DFT results

[LAK] ReSnS₂Te₂ in #44: mean atomic volume = 29.5 A^3/atom
[PBEsol] ordered In₀.₅Al₀.₅N in #156: mean atomic volume = 12.9 A^3/atom
[PET-OMat-S (machine-learned potential)] Sc₂Ru₃Cu₃C₂ in #115: mean atomic volume = 13.1 A^3/atom
[rev-vdW-DF2] AsTe in #225, +1% isotropic strain within the (001) plane: mean atomic volume = 27.2 A^3/atom
[PET-OMat-S (machine-learned potential)] In₂AlAsSb₂ in #156, +1% isotropic strain within the (0001) plane: mean atomic volume = 32.5 A^3/atom
[rev-vdW-DF2] NaSn₂As₂ in #166: mean atomic volume = 26.2 A^3/atom; vs observed: volume 25.55 Å³/atom (diffraction)
[PET-MAD-S 1.6 (machine-learned potential)] InGaAl₂N₄ in #8: mean atomic volume = 11.8 A^3/atom
[PBEsol] Zr₃N₂O₃ in #36: mean atomic volume = 14.2 A^3/atom
[MACE-MPA-0 (machine-learned potential)] Cu2SnS3 in Cc, -2.4% uniaxial strain along [010]: mean atomic volume = 20.2 A^3/atom; vs observed: unstrained Cu2SnS3 (Cc): volume 20.06 Å³/atom (293 K, diffraction)
[PBEsol] TlBiCr2O6 in Pmm2: mean atomic volume = 12.7 A^3/atom
[PET-OMat-S (machine-learned potential)] TiNb₂MoN₄ in #164, -0.5% isotropic strain within the (0001) plane: mean atomic volume = 10.5 A^3/atom
[r2SCAN] Li₂AgAl in #225: mean atomic volume = 15.2 A^3/atom; vs observed: Li2AgAl (F-43m): volume 16.00 Å³/atom (diffraction)
[revPBE+D3(BJ)] LiAgGeS₃ in #4, +2% isotropic strain within the (001) plane: mean atomic volume = 20.5 A^3/atom
[PBEsol] In₂Al₂BAs₅ in #8: mean atomic volume = 22.7 A^3/atom
[PW91] Cd₂ZnTe₃ in #119, -1% isotropic strain within the (001) plane: mean atomic volume = 34.3 A^3/atom
[LDA] nevskite (BiSe) in #164, -2.4% isotropic strain within the (0001) plane: mean atomic volume = 27.7 A^3/atom; vs observed: unstrained BiSe (Fm-3m): volume 26.87 Å³/atom (diffraction)